When trigonal PbCd2S3 (P3m1) is calculated with MS0, the volume is 28.6 Å³/atom.
When rhombohedral AgBr3 (R-3m) is calculated with r²SCAN, the volume is 31.3 Å³/atom.
We ran MACE-MPA-0 (machine-learned potential) on monoclinic Cd2Sn2SiO8 (C2/m) (pressure: 7.5 GPa) and found that its volume is 12.4 Å³/atom.
We ran r²SCAN on Nb2WVO8 (Cmmm) (remark: not the ground state) and found that its volume is 11.3 Å³/atom.
We ran r²SCAN on cubic TiMoMn4 (F-43m) and found that its volume is 12.3 Å³/atom.
When CoPt2Pd2 (I4/mmm) (at 15 GPa) is calculated with SevenNet-l3i5 (machine-learned potential), the volume is 13.7 Å³/atom.
We ran GGA-PBEsol on Pb2RuTaO6 (P4/mmm) (at 15 GPa) and found that its volume is 11.9 Å³/atom.
When NbW4Mo5 (P4/mmm) (+2% uniaxial strain along [001]) is calculated with r²SCAN, the volume is 16.2 Å³/atom.
When hexagonal KCdCO3F (P-6m2) (pressure: 6 GPa) is calculated with GGA-PBEsol, the volume is 13.0 Å³/atom. Experimentally, KCdCO3F (P-6m2) at ambient pressure has a volume of 14.44 Å³/atom (293 K, diffraction).
When monoclinic CrWRh10 (Cm) is calculated with GGA-PBEsol, the volume is 13.5 Å³/atom.
When monoclinic Al6N3As2Sb (Cm) is calculated with r²SCAN, the volume is 16.4 Å³/atom.
When Nb7Ge (I4/mmm) (-3% uniaxial strain along [110]) is calculated with GGA-PBEsol, the volume is 17.0 Å³/atom.
We ran r²SCAN on TiNiAl6 (C2) and found that its volume is 14.8 Å³/atom.
We ran rVV10 on triclinic C10H5ClF2P2OS (P-1) and found that its volume is 13.3 Å³/atom.
When AgNiCuAl (Pmmm) is calculated with EAM (force field) (remark: doubtful: it relaxed to a cell whose proportions differ from the given one's by over 8%), the volume is 14.6 Å³/atom.
When monoclinic Hf2Te (C2/m) is calculated with PET-OMat-S (machine-learned potential), the volume is 24.2 Å³/atom.
When orthorhombic LaCo2P (Cmmm) is calculated with GGA-PBEsol, the volume is 15.5 Å³/atom.
We ran HSE on tetragonal BaAgPS4 (I-4) and found that its volume is 30.0 Å³/atom.
We ran PET-MAD-S 1.6+D3(BJ) (machine-learned potential) on C9H5N (P-1) (at 1 GPa) and found that its volume is 10.1 Å³/atom. Experiment gives C9H5N (P-1) at ambient pressure a volume of 11.57 Å³/atom (173 K, diffraction).
We ran r²SCAN on orthorhombic TbOF (Cmme) (remark: doubtful: the cell isn't fully relaxed) and found that its volume is 12.0 Å³/atom.
We ran GGA-PBEsol on trigonal LaTiNi2Ge2 (P-3m1) (biaxially strained by +2% in the (0001) plane) and found that its volume is 17.3 Å³/atom.
When FePd3Au (Cmcm) is calculated with r2SCAN+rVV10, the volume is 14.8 Å³/atom.
We ran CHGNet 0.3.0 (machine-learned potential) on A15 Ta3Au (Pm-3n) (uniaxial strain ε = -2.4% along [110]) and found that its volume is 18.0 Å³/atom. In the lab, unstrained Ta3Au (Pm-3n) shows a volume of 17.78 Å³/atom (diffraction).
When tetragonal Zr5Ni4Al (P4/m) (uniaxial strain ε = -1.6% along [110]) is calculated with EAM (force field), the volume is 16.9 Å³/atom.